With DFT-PBE, we obtain for Sb (space group Pm-3m) (pressure: 1.5 GPa) a lattice parameter a of 3.084 Å, a density of 6.891 g cm⁻³, an average nearest-neighbour interatomic distance of 3.084 Å, a minimum first-shell distance around Sb of 3.084 Å, a longest Sb bond length in the first coordination shell of 3.084 Å and a volumetric strain of -2.629 %. Measurements on Sb (A7, R-3m) at ambient pressure find a density of 6.62 g/cm³. Measurements on Sb (Pm-3m) at ambient pressure find a = 3.16 Å (diffraction).

Calculations on HfSi6TaV (space group P2) with DFT-PBEsol yield a lattice parameter a of 4.723 Å, a unit cell dimension b of 6.566 Å, a cell length c of 4.764 Å, a density of 7.474 g cm⁻³, an average nearest-neighbour interatomic distance of 2.540 Å and a lattice parameter β (conventional cell) of 119.5 °.